| formula | space group | system | theory | remark | result | measured |
|---|---|---|---|---|---|---|
| Ge₂O₆TiZr | Amm2, #38 | - | r2SCAN | - | lattice constant a 7.718 Å; lattice constant b 5.702 Å; lattice constant c 6.058 Å; density 4.738 g/cm³; mean distance to the nearest neighbour 1.895 Å | - |
| fluorite-type NiSi₂ | - | - | PBE | - | lattice constant a 5.451 Å; density 4.710 g/cm³; mean distance to the nearest neighbour 2.360 Å | a = 5.406 Å (cubic), density 4.859 g/cm³ (C1, X-ray) |
| BiCsH₆Mg | P3m1, #156 | - | r2SCAN | - | calculated smallest direct gap 3.428 eV | - |
| HfO₈Si₂Zr | Amm2, #38 | external pressure of 3 GPa | rev-vdW-DF2 | - | mean electron effective mass 0.37 electron masses | - |
| MnFeCo2Ni4 | Pmm2 | +2.4% uniaxial strain along [001] | MACE-MPA-0 (machine-learned potential) | - | volume 11.5 Å³ per atom | - |
| ordered Cd₀.₅Hg₀.₅Te | Cm, #8 | - | PBEsol | - | lattice constant a 23.84 Å; lattice constant b 4.608 Å; lattice constant c 7.954 Å; density 6.867 g/cm³; mean distance to the nearest neighbour 2.812 Å; β of the conventional cell 109.3 ° | - |
| L12 Cu₃Pt | - | - | r2SCAN | - | density of states within about 0.2 eV of the Fermi level 0.393 states/eV per atom; mean Fermi velocity 6.578 10⁵ m/s | - |
| HgMg₂S₂Se | P3m1, #156 | - | PBEsol | doubtful | static dielectric constant 11.2 | - |
| PtSe₂Te₄Ti₂ | P3m1, #156 | - | rev-vdW-DF2 | - | lattice constant a 3.808 Å; lattice constant c 18.01 Å; density 7.040 g/cm³; mean distance to the nearest neighbour 2.662 Å; shortest distance from Se to its first shell of neighbours 2.581 Å; longest distance from Se to its first shell of neighbours 2.588 Å | - |
| Al₄Zn | Ccce, #68 | - | PET-OMAD-S (machine-learned potential) | - | volume 17.5 Å³ per atom | - |
| O₂V(B) | C2/m, #12 | - | PBE | - | lattice constant a 12.00 Å; lattice constant b 3.714 Å; lattice constant c 6.433 Å; density 4.019 g/cm³; mean distance to the nearest neighbour 1.811 Å; β of the conventional cell 107.0 ° | a = 12.093, b = 3.702, c = 6.433 Å (on the paper's own axes), density 4.05 g/cm³ (VO2(B)) |
| Ba₂LaO₆Ta | R3̄, #148 | - | LDA | - | calculated band gap 3.62 eV | - |